First-principles data

1. AgBiPI (Pm), at 1.5 GPa: GGA-PBE V/N 27.1 A^3/atom
2. In4Al3P3As4 (R3m), -0.5% biaxial strain in the (0001) plane: GGA-PBEsol V/N 24.5 A^3/atom
3. VTiO4 (P2_1/c), biaxial ε∥ = -1.5%, (001) plane: PET-OMat-S (machine-learned potential) V/N 10.3 A^3/atom
4. Al4CuPt3 (R3): EAM (force field) V/N 14.9 A^3/atom
5. Pb2Se2VO8Cl (P2_1): PET-OMat-S (machine-learned potential) V/N 16.6 A^3/atom [measured: volume = 15.75 Å³/atom (293 K, diffraction)]
6. Al2LaKGe2 (Pmm2): GGA-PBE V/N 25.5 A^3/atom
7. Ni7Pd (Pmmm): GGA-PBE V/N 11.5 A^3/atom
8. LuAP (P6_3/mmc): PET-MAD-S 1.6 (machine-learned potential) V/N 11.2 A^3/atom